DFT results

According to DFT (PBE), KGdSeTe (R3m) (+2.25% biaxial strain in the (0001) plane) has a cell parameter a of 4.494 Å, a c-axis length of 23.55 Å, a density ρ of 4.872 g/cm³, an average nearest-neighbor distance of 3.129 Å, a min. Gd–1NN distance of 2.974 Å and a maximum distance from Gd to its first-shell neighbors of 3.143 Å.
According to DFT (PBEsol), monoclinic InGa3Al2N6 (Cm) has a cell parameter a of 11.88 Å, a b lattice parameter of 3.207 Å, a c-axis length of 7.635 Å, a density ρ of 5.465 g/cm³, an average nearest-neighbor distance of 1.929 Å and a β angle of the conventional unit cell of 105.1 degrees.
At the DFT (PBEsol) level, low kalsilite (KAlSiO4) (+1% biaxial strain in the (0001) plane) shows a cell parameter a of 5.210 Å, a c-axis length of 8.780 Å, a density ρ of 2.545 g/cm³, an average nearest-neighbor distance of 1.836 Å, a min. O–1NN distance of 1.625 Å and a maximum distance from O to its first-shell neighbors of 1.755 Å. In the lab, unstrained KAlSiO4 (kalsilite, P63) shows a = 5.16, c = 8.69 Å. In the lab, unstrained KAlSiO4 (kalsilite, hexagonal, P63) shows a density of 2.61 g/cm³ (specific gravity of mineral).
At the PBE+D3(BJ) level, trigonal Nb3VSe4Te4 (P3m1) shows a cell parameter a of 3.495 Å, a c-axis length of 25.26 Å, a density ρ of 7.182 g/cm³, an average nearest-neighbor distance of 2.659 Å, a min. Nb–1NN distance of 2.600 Å and a maximum distance from Nb to its first-shell neighbors of 2.771 Å.
At the DFT (PBEsol) level, Mg2CdO3 (Immm) (+3% biaxial strain in the (001) plane) shows a cell parameter a of 3.178 Å, a b lattice parameter of 4.581 Å, a c-axis length of 9.214 Å, a density ρ of 5.175 g/cm³, an average nearest-neighbor distance of 2.145 Å and a min. Cd–1NN distance of 2.290 Å.
At the DFT (PBE) level, rock salt VC (Fm-3m) shows a cell parameter a of 4.158 Å, a density ρ of 5.817 g/cm³ and an average nearest-neighbor distance of 2.079 Å. In the lab, it shows a = 4.16 Å and a density of 5.77 g/cm³ (face-centred cubic).
At the r2SCAN meta-GGA level, a sheet of BiSbSeTe2 shows a cell parameter a of 4.261 Å, a b lattice parameter of 7.399 Å, an average nearest-neighbor distance of 3.004 Å, a vertical distance between the top and bottom atoms of 7.183 Å, a min. Sb–1NN distance of 2.961 Å and a maximum distance from Sb to its first-shell neighbors of 3.087 Å.
According to DFT-LDA, orthorhombic CaHfO3 (Pnma) (+0.5% biaxial strain in the (100) plane) has a cell parameter a of 5.643 Å, a b lattice parameter of 7.889 Å, a c-axis length of 5.500 Å, a density ρ of 7.232 g/cm³, an average nearest-neighbor distance of 2.107 Å and a min. Hf–1NN distance of 2.056 Å. Measurements on CaHfO3 (Pnma) find a = 5.733, b = 7.98, c = 5.57 Å (powder, X-ray diffraction, on the paper's own axes).
At the DFT (PBEsol) level, orthorhombic NiSO4 (Cmcm) shows a cell parameter a of 5.143 Å, a b lattice parameter of 7.835 Å, a c-axis length of 6.243 Å, a density ρ of 4.086 g/cm³ and an average nearest-neighbor distance of 1.568 Å. In experiments on NiSO4 (Cmcm), a = 5.155, b = 7.842, c = 6.338 Å (diffraction, on the paper's own axes) and the density is 4.01 g/cm³ (orthorhombic (I), X-ray density, X-ray diffraction).
According to PBE+D3(BJ), tetragonal BiOBr (P4/nmm) (+2.4% biaxial strain in the (001) plane) has a cell parameter a of 4.031 Å, a c-axis length of 7.781 Å, a density ρ of 8.009 g/cm³, an average nearest-neighbor distance of 2.645 Å, a min. Br–1NN distance of 3.215 Å and a maximum distance from Br to its first-shell neighbors of 4.031 Å. Experiment gives unstrained BiOBr (P4/nmm) a density of 8.08 g/cm³ (288 K). Experiment gives unstrained BiOBr (PbFCl type, P4/nmm) a = 3.916, c = 8.077 Å.
At the DFT (PBE) level, monoclinic FeCo2Te4 (C2/m) (at 2.5 GPa) shows a cell parameter a of 12.34 Å, a b lattice parameter of 3.839 Å, a c-axis length of 6.596 Å, a density ρ of 8.440 g/cm³, an average nearest-neighbor distance of 2.541 Å and a min. Te–1NN distance of 2.518 Å.
According to DFT (PBE), orthorhombic MnFe2 (Fmmm) (+1.6% biaxial strain in the (010) plane) has a cell parameter a of 2.841 Å, a b lattice parameter of 3.925 Å, a c-axis length of 12.26 Å, a density ρ of 8.092 g/cm³, an average nearest-neighbor distance of 2.423 Å and a min. Fe–1NN distance of 2.423 Å.
At the DFT (PBE) level, hexagonal LiCo6P4 (P-6m2) shows a cell parameter a of 6.535 Å, a c-axis length of 3.330 Å, a density ρ of 6.532 g/cm³, an average nearest-neighbor distance of 2.259 Å, a min. Co–1NN distance of 2.176 Å and a maximum distance from Co to its first-shell neighbors of 2.617 Å.
At the DFT (PBEsol) level, Mg3NCl3 (Pm-3m) shows a cell parameter a of 4.871 Å, a density ρ of 2.776 g/cm³ and an average nearest-neighbor distance of 2.436 Å.
At the DFT (PBEsol) level, monoclinic WP2 (C2/m) shows a cell parameter a of 8.461 Å, a b lattice parameter of 3.149 Å, a c-axis length of 7.453 Å, a density ρ of 9.420 g/cm³, an average nearest-neighbor distance of 2.378 Å and a β angle of the conventional unit cell of 119.2 degrees. As measured, WP2 (C2/m) has a = 8.49, b = 3.162, c = 7.456 Å (alpha, monoclinic OsGe2-type, single crystal, single-crystal X-ray diffraction, on the paper's own axes) and a density of 9.3 g/cm³ (α).
At the rVV10 level, hexagonal ordered W0.5Mo0.5STe (P-6m2) (-0.8% biaxial strain in the (0001) plane) shows a cell parameter a of 3.371 Å, a c-axis length of 13.39 Å, a density ρ of 7.550 g/cm³, an average nearest-neighbor distance of 2.607 Å, a min. W–1NN distance of 2.741 Å and a maximum distance from W to its first-shell neighbors of 2.741 Å.